Calculated properties

Ti2WHf3N6 (C2/m) was studied in optB88-vdW, where its V/N equals 10.7 Å³/atom. Within DFT (PBEsol), PdNi3Sn4 (Pm) is found to have a ρ of 9.242 g/cc, an avg. NN distance rNN of 2.551 Å, a length of lattice vector a of 5.864 Å, a cell parameter along the b axis of 3.840 Å, a cell parameter along the c axis of 6.044 Å and a conventional-cell β of 90.01 deg. Within CHGNet 0.3.0 (machine-learned potential), 4H diamond (C) (P63/mmc) is found to have a modulus of rigidity (Hill average) of 219.5 GPa, a modulus of elasticity (Hill average) of 542.0 GPa, a second-order elastic constant C11 of 640.8 GPa, a second-order elastic constant C12 of 217.3 GPa, a second-order elastic constant C13 of 134.7 GPa and a second-order elastic constant C33 of 814.1 GPa. Experimentally, C (diamond, Fd-3m) has a shear modulus of 535 GPa (isotropic average) and a Young's modulus of 1200 GPa (approximate value). Within SevenNet-l3i5+D3(BJ) (machine-learned potential), HgCd3Se2Te2 (P3m1) (remark: without LO-TO splitting) is found to have a highest-frequency Γ mode without LO–TO splitting of 182 cm-1. TaYBr2Cl6 (P1) (uniaxially strained by -0.5% along [001]) was studied in PBE+D3(BJ), where its longest Br bond length in the first coordination shell equals 2.610 Å. hcp Co (P63/mmc) was studied in DFT (PBEsol), where its V/N equals 10.3 Å³/atom. Experiment gives it a volume of 11.08 Å³/atom (diffraction). YScPb (I4/mmm) was studied in DFT (PBE), where its V/N equals 27.5 Å³/atom. Cs2Pb2Cl3Br3 (P-4m2) (+1% biaxial strain in the (001) plane) was studied in DFT (PBE), where its calculated minimum direct band gap equals 1.935 eV. As measured, unstrained CsPbBr1.5Cl1.5 (alloy, Pnma) has a band gap of 2.6 eV (diffuse reflectance). ZrPCl (P3m1) (-0.8% biaxial strain in the (0001) plane) was studied in PBE+D3(BJ), where its V/N equals 22.6 Å³/atom. Within PW91, AlZr3Hf2 (R32) is found to have a near-Fermi-level density of states (DOS, window half-width ≈ 0.2 eV) of 0.889 states/eV per atom. FeNa2O3 (Cmc2_1) was studied in r2SCAN+rVV10 (remark: doubtful: it includes the strain energy of another functional's geometry), where its ΔEf equals -1.66 eV atom⁻¹. InGa3Te2Se2 (P3m1) was studied in HSE06+D3(BJ), where its calculated bandgap equals 0.56 eV. Within DFT (PBEsol), AgAl3 (Pm-3m) (on the lattice of CuAl3) is found to have a second-order elastic constant C44 of 31.48 GPa, a Poisson's ratio νH in the Hill approximation of 0.371, a vL (polycrystal) of 6.152 km/s, a transverse acoustic velocity vT in polycrystalline form of 2.787 km/s and an elastic Debye temperature θD of 380.9 K. Within DFT (PBE), NbTiSi4 (Amm2) is found to have a V/N of 14.7 Å³/atom. Sc3GaC (Pm-3m) was studied in DFT (PBEsol), where its ΔEf equals -0.71 eV atom⁻¹. Within DFT-LDA, MoNbCr2N4 (P3m1) is found to have a near-Fermi-level density of states (DOS, window half-width ≈ 0.2 eV) of 0.490 states/eV per atom.